According to DFT-LDA, a sodium dopant on a magnesium site in ilmenite-type magnesium metastannate [R-3] (sublattice concentration 1/8) has a calculated widest gap near the Fermi level of 2.513 eV and a calculated gap between filled and empty levels of 0.000 eV. Experimentally, MgSnO3 (phase not stated) has an optical gap of 3.38 eV (film, direct allowed, spray-deposited from 1:1 Mg:Sn solution, annealed at 500 C, Tauc plot). At the GGA-PBE level, a zinc dopant on a gold site in rubidium auride [Pm-3m] (sublattice concentration 1/16) shows a calculated widest gap near the Fermi level of 0.416 eV and a calculated gap between filled and empty levels of 0.000 eV. At the HSE level, WMoS2Se2 [P-6m2] shows a calculated widest gap near the Fermi level of 1.509 eV and a calculated gap between filled and empty levels of 1.509 eV. Experimentally, WMoS2Se2 (alloy, P63/mmc) has an optical gap of 1.74 eV (nanostructure, UV-Vis absorbance). According to PW91, a neutral S-on-Se antisite in a sheet of Ga2SeS (36-atom cell) has a calculated widest gap near the Fermi level of 2.162 eV and a calculated gap between filled and empty levels of 2.162 eV.